DFT results

HfWC2 in R-3m, under uniaxial strain of -1% in the [1-100] direction / PBE / lattice constant a: 3.152 Å / lattice parameter c: 15.64 Å / volumetric mass density: 14.21 g/cm³ / average nearest-neighbour interatomic distance: 2.218 Å / distance from carbon to the closest atom in its first coordination shell: 2.199 Å / longest C bond length in the first coordination shell: 2.284 Å
Cd2MnTe3 in Cm, under uniaxial strain of +2% in the [010] direction / PBEsol / lattice constant a: 7.697 Å / lattice parameter b: 4.617 Å / lattice parameter c: 10.94 Å / volumetric mass density: 5.661 g/cm³ / average nearest-neighbour interatomic distance: 2.733 Å / distance from cadmium to the closest atom in its first coordination shell: 2.786 Å
Pr2NiGa7 in P4mm / PBE / lattice constant a: 4.327 Å / lattice parameter c: 10.46 Å
Al2Cu in P4/mmm / PBE / lattice constant a: 4.125 Å / lattice parameter c: 2.883 Å / volumetric mass density: 3.978 g/cm³ / average nearest-neighbour interatomic distance: 2.516 Å [measured: Al2Cu (θ, I4/mcm): density 4.27 g/cm³]
BiSbSeTe2 in R3m, under uniaxial strain of +1.2% in the [0001] direction / PBE+D3(BJ) / lattice constant a: 4.230 Å / lattice parameter c: 29.74 Å / volumetric mass density: 7.187 g/cm³ / average nearest-neighbour interatomic distance: 3.017 Å / distance from bismuth to the closest atom in its first coordination shell: 3.043 Å / longest Bi bond length in the first coordination shell: 3.070 Å
LaCrGa4 in Pmma / PBE / lattice constant a: 7.818 Å / lattice parameter b: 4.177 Å / lattice parameter c: 7.117 Å
orthorhombic TiNiSi in Pnma, -1% biaxial strain in the (001) plane / PBE / lattice constant a: 6.097 Å / lattice parameter b: 3.627 Å / lattice parameter c: 7.079 Å / volumetric mass density: 5.713 g/cm³ / average nearest-neighbour interatomic distance: 2.390 Å / distance from nickel to the closest atom in its first coordination shell: 2.302 Å [measured: TiNiSi (Pnma): a = 6.139 Å (powder, Guinier X-ray diffraction, on the paper's own axes)]
magnesite (MgCO3) in R-3c, biaxially strained by -1.5% in the (11-20) plane / PBE / lattice constant a: 4.642 Å / lattice parameter c: 14.95 Å / volumetric mass density: 2.978 g/cm³ / average nearest-neighbour interatomic distance: 1.454 Å / distance from magnesium to the closest atom in its first coordination shell: 2.089 Å / longest Mg bond length in the first coordination shell: 2.125 Å [measured: unstrained MgCO3 (R-3c): density 3.037 g/cm³ (298 K); unstrained MgCO3 (magnesite, R-3c): a = 4.633, c = 15.016 Å (synthetic)]
CoRuSi2 in P4mm, at 12 gigapascals / PBE / lattice constant a: 3.026 Å / lattice parameter c: 5.126 Å / volumetric mass density: 7.649 g/cm³ / average nearest-neighbour interatomic distance: 2.304 Å / distance from ruthenium to the closest atom in its first coordination shell: 2.385 Å / longest Ru bond length in the first coordination shell: 3.026 Å
MgCrPBr in Pmm2 / PBEsol / lattice constant a: 3.823 Å / lattice parameter b: 4.390 Å / lattice parameter c: 5.806 Å / volumetric mass density: 3.189 g/cm³ / average nearest-neighbour interatomic distance: 2.438 Å / distance from magnesium to the closest atom in its first coordination shell: 2.456 Å
Li4Nb3V5O16 in Cm / PBE+U / lattice constant a: 10.50 Å / lattice parameter b: 6.027 Å / lattice parameter c: 9.856 Å / lattice parameter β (conventional cell): 91.10 deg
Ba2Zr2Ti3O12 in R-3 / PBEsol / lattice constant a: 5.394 Å / lattice parameter c: 28.43 Å / volumetric mass density: 5.513 g/cm³ / average nearest-neighbour interatomic distance: 1.999 Å / distance from oxygen to the closest atom in its first coordination shell: 1.855 Å / longest O bond length in the first coordination shell: 2.131 Å
InGa4PSb4 in R3m / PBEsol / lattice constant a: 4.288 Å / lattice parameter c: 52.74 Å / volumetric mass density: 5.407 g/cm³ / average nearest-neighbour interatomic distance: 2.604 Å / distance from indium to the closest atom in its first coordination shell: 2.537 Å / longest In bond length in the first coordination shell: 2.737 Å
Mo2SSe3, sheet / PBEsol / lattice constant a: 3.236 Å / lattice parameter b: 5.600 Å / average nearest-neighbour interatomic distance: 2.453 Å / thickness between the outermost atoms: 3.381 Å
SrCo2P2 in I4/mmm / PBEsol / lattice constant a: 3.728 Å / lattice parameter c: 11.44 Å / volumetric mass density: 5.584 g/cm³ / average nearest-neighbour interatomic distance: 2.380 Å [measured: a = 3.794, c = 11.61 Å (ThCr2Si2 type)]
Sm2Y2ZrFe25 in Cmmm / PBE / lattice constant a: 4.995 Å / lattice parameter b: 43.15 Å / lattice parameter c: 3.938 Å